First-principles data

Q: What does OFR2 give for Al<sub>2</sub>B<sub>2</sub>P<sub>3</sub>As [P3m1]?
A: The average volume per atom is 16.4 A^3/atom.

Task: estimate the HSE06+D3 result for P<sub>2</sub>TeSe<sub>8</sub> [C2/m].
Answer: average volume per atom 31.3 A^3/atom

Task: estimate the HSE06+D3(BJ) result for C<sub>16</sub>H<sub>22</sub>O<sub>8</sub> [P-1] (at 1 gigapascals).
Answer: average volume per atom 8.6 A^3/atom
In the lab, C16H22O8 (P-1) at ambient pressure shows a volume of 9.77 Å³/atom (293 K, diffraction).

Task: estimate the AM05 result for AuAl<sub>8</sub> [I4/mmm] (+1.5% equibiaxial strain in (100)).
Answer: average volume per atom 16.3 A^3/atom

Q: What does rev-vdW-DF2 give for Cd3Hg5O8 [P1] (at 2 GPa)?
A: The average volume per atom is 14.6 A^3/atom.

Task: estimate the GGA-PBEsol result for Au2HgSiSe3Te [Cm].
Answer: average volume per atom 25.2 A^3/atom

Task: estimate the r²SCAN result for HfCo<sub>2</sub>P<sub>2</sub> [P-3m1].
Answer: average volume per atom 13.6 A^3/atom

Task: estimate the rev-vdW-DF2 result for CoTeCl [P21/m].
Answer: average volume per atom 21.1 A^3/atom

Q: What does PET-MAD-S 1.6 (machine-learned potential) give for In<sub>5</sub>AsSb<sub>4</sub> [R-3m]?
A: The average volume per atom is 27.0 A^3/atom.

Task: estimate the GGA-PBEsol result for wurtzite InN [P63mc] (+2.25% biaxial strain in the (0001) plane).
Answer: average volume per atom 15.9 A^3/atom
Experiment gives unstrained InN (P63mc) a volume of 15.39 Å³/atom (diffraction).

Q: What does r²SCAN give for LiO [Cmce]?
A: The average volume per atom is 8.5 A^3/atom.
In experiments on LiO (P63/mmc), the volume is 8.47 Å³/atom (diffraction).

Task: estimate the HSE result for ZrGeO<sub>4</sub> [P4/nbm] (+2% equibiaxial strain in (001)).
Answer: average volume per atom 10.5 A^3/atom
Experiment gives unstrained ZrGeO4 (I41/a) a volume of 10.41 Å³/atom (diffraction).

Task: estimate the PET-OMAD-S (machine-learned potential) result for CuSiP2 [I-42d] (-2.4% uniaxial strain along [100]).
Answer: average volume per atom 17.4 A^3/atom

Task: estimate the r²SCAN result for HfZr<sub>2</sub>CrC<sub>4</sub> [C2/m].
Answer: average volume per atom 11.9 A^3/atom

Q: What does PET-MAD-S 1.6+D3(BJ) (machine-learned potential) give for Cd<sub>5</sub>SeTe<sub>4</sub> [I-4]?
A: The average volume per atom is 33.2 A^3/atom.

Q: What does MACE-MPA-0 (machine-learned potential) give for Ga<sub>5</sub>N<sub>2</sub>PAs<sub>2</sub> [R3m]?
A: The average volume per atom is 18.1 A^3/atom.

Q: What does GGA-PBEsol give for Fe<sub>2</sub>Co<sub>2</sub>Al<sub>3</sub>Si [P4/mmm] (ordered, space group P4/mmm, 25% unlike pairs)?
A: The average volume per atom is 11.0 A^3/atom.

Q: What does r²SCAN give for CdSnSTe [R3m]?
A: The average volume per atom is 26.2 A^3/atom.

Q: What does r²SCAN+D3(BJ) give for Zr<sub>2</sub>NbReS<sub>8</sub> [Imm2] (ε_[001] = +1.5%, uniaxial)?
A: The average volume per atom is 20.4 A^3/atom.

Task: estimate the PET-OMat-S (machine-learned potential) result for FeSi2 [Fm-3m].
Answer: average volume per atom 13.1 A^3/atom
As measured, FeSi2 (P4/mmm) has a volume of 12.88 Å³/atom (diffraction).

Q: What does MACE-MPA-0 (machine-learned potential) give for SrO<sub>2</sub> [I4/mmm] (ε_[100] = -1%, uniaxial)?
A: The average volume per atom is 14.7 A^3/atom.
Measurements on unstrained SrO2 (I4/mmm) find a volume of 13.76 Å³/atom (diffraction).

Task: estimate the GGA-PBEsol result for TiAu<sub>2</sub> [I4/mmm] (+0.75% equibiaxial strain in (110)).
Answer: average volume per atom 16.8 A^3/atom
Experiment gives unstrained TiAu2 (I4/mmm) a volume of 16.74 Å³/atom (diffraction).

Q: What does r²SCAN+rVV10 give for WTa3Se8 [P-6m2]?
A: The average volume per atom is 22.0 A^3/atom.

Task: estimate the GGA-PBEsol result for LaIr<sub>2</sub>Zn<sub>2</sub> [I4/mmm].
Answer: average volume per atom 18.1 A^3/atom

Q: What does r²SCAN give for Tl4SnSe8 [R3m]?
A: The average volume per atom is 29.4 A^3/atom.

Q: What does MACE-MPA-0 (machine-learned potential) give for BaRuN<sub>3</sub> [Cmcm]?
A: The average volume per atom is 16.7 A^3/atom.

Task: estimate the PET-OMat-S+D3(BJ) (machine-learned potential) result for Zn<sub>5</sub>In<sub>2</sub>S<sub>8</sub> [I-4m2] (ε_[110] = +0.8%, uniaxial).
Answer: average volume per atom 21.4 A^3/atom

Task: estimate the r²SCAN result for Ti6TlInN2 [P4/mmm].
Answer: average volume per atom 14.7 A^3/atom

Q: What does r²SCAN give for Ti<sub>2</sub>Zr<sub>2</sub>O [P4/mmm] (+1.6% equibiaxial strain in (110))?
A: The average volume per atom is 17.0 A^3/atom.

Q: What does SG4 give for CaSb [P63/mmc] (+4.5% biaxial strain in the (0001) plane) (remark: doubtful: the k-mesh, or the interpolation on it, may be too coarse)?
A: The average volume per atom is 33.6 A^3/atom.

Task: estimate the r²SCAN result for BaAgAsO<sub>4</sub> [P-42c].
Answer: average volume per atom 21.1 A^3/atom

Task: estimate the HSEsol+SOC result for TlSe-type InGaSe<sub>2</sub>.
Answer: average volume per atom 24.8 A^3/atom